[DFT (PBEsol)] BaPb2As2O8 in P1, +2% biaxial strain in the (010) plane: volume = 15.5 Å^3/atom
[MACE-MPA-0 (machine-learned potential)] ordered Hf₁.₅Zr₀.₅Mo₀.₅W₀.₅N₃ in R3, #146, +1.2% biaxial strain parallel to (0001): volume = 11.7 Å^3/atom
[DFT (PBEsol)] GeNiPt₃Si₃ in Pm, #6, external pressure of 2.5 GPa: volume = 14.3 Å^3/atom
[r²SCAN+rVV10] Ga₃V in Pm3̄n, #223 (remark: not the ground state; doubtful): volume = 15.9 Å^3/atom
[WC] ordered HgS₀.₅Se₀.₅ in P4̄m2, #115: volume = 27.4 Å^3/atom
[PET-OMat-S (machine-learned potential)] ordered K₁.₅Li₀.₅O in Pn3̄m, #224: volume = 20.0 Å^3/atom
[PET-OMAD-S+D3(BJ) (machine-learned potential)] CuKS₄Y₂ in Cmcm, #63, -0.5% biaxial strain parallel to (001): volume = 20.9 Å^3/atom; vs measured: unstrained CuKS4Y2 (Cmcm): volume 22.50 Å³/atom (diffraction)
[PET-OMat-S (machine-learned potential)] SnSi5C6 in P31m: volume = 11.3 Å^3/atom
[DFT (PBEsol)] Al₃AuLa in I4mm, #107, external pressure of 3 GPa: volume = 19.8 Å^3/atom
[PET-OMat-S (machine-learned potential)] Al₂GaIn₃N₆ in P3m1, #156, P3m1 atomic arrangement with 12% mixed pairs: volume = 13.5 Å^3/atom
[MACE-MPA-0 (machine-learned potential)] CoGePt₃Si₃ in Pm, #6, external pressure of 8 GPa: volume = 14.2 Å^3/atom
[DFT (PBE)] F₃NbRb in Pm3̄m, #221, +1.2% strain applied along the [110] axis: volume = 16.5 Å^3/atom
[WC] ordered CdHf₀.₅Ti₀.₅O₃ in R3, #146: volume = 12.4 Å^3/atom
[revPBE] Ba2SiN2Cl2 in C2/m, at 2 GPa: volume = 25.9 Å^3/atom
[DFT-LDA] ordered W₀.₅Mo₀.₅S₀.₅Se₁.₅ in P3m1, #156: volume = 18.8 Å^3/atom
[rev-vdW-DF2] ordered W₀.₅Mo₀.₅S₀.₇₅Te₁.₂₅ in Pm, #6, -2.4% biaxial strain parallel to (001): volume = 21.7 Å^3/atom